Simulation summary

Co3Fe in P4/mmm; PBE; cell volume per atom: 11 Å^3/atom
InZnPt6 in P4/mmm; PBE; cell volume per atom: 16 Å^3/atom
ZrHf2O6 in Immm, 3 GPa; r2SCAN; cell volume per atom: 11 Å^3/atom
Sn8CoLu4 in Pmm2; MACE-MPA-0 (machine-learned potential); cell volume per atom: 24 Å^3/atom
Ni3PtSiGe3 in Pm, ε_biax = -0.8% in the (001) plane; PBE; cell volume per atom: 14 Å^3/atom
Co2Nb in Fd-3m; r2SCAN; cell volume per atom: 12 Å^3/atom [experiment: volume = 12.95 Å³/atom (diffraction)]
NbGeSb in P4/nmm, [110] axis strained uniaxially by -1.5%; SevenNet-0 (machine-learned potential); cell volume per atom: 19 Å^3/atom
CoCuGeSi in Pmc21, -1.2% uniaxial strain along [010]; PET-OMat-S (machine-learned potential); cell volume per atom: 13 Å^3/atom
BiCd2 in P6_3/mmc, 3 GPa; SevenNet-0 (machine-learned potential); cell volume per atom: 25 Å^3/atom
Eu2STe in R-3m; PBEsol; cell volume per atom: 28 Å^3/atom
w-boron nitride, ε_biax = +1.2% in the (0001) plane; PBE+D4; cell volume per atom: 6 Å^3/atom [experiment: unstrained BN (F-43m): volume = 5.91 Å³/atom (diffraction)]
NbTaO5 in Pmn2_1, ε_biax = +1.5% in the (001) plane; PET-OMat-S (machine-learned potential); cell volume per atom: 15 Å^3/atom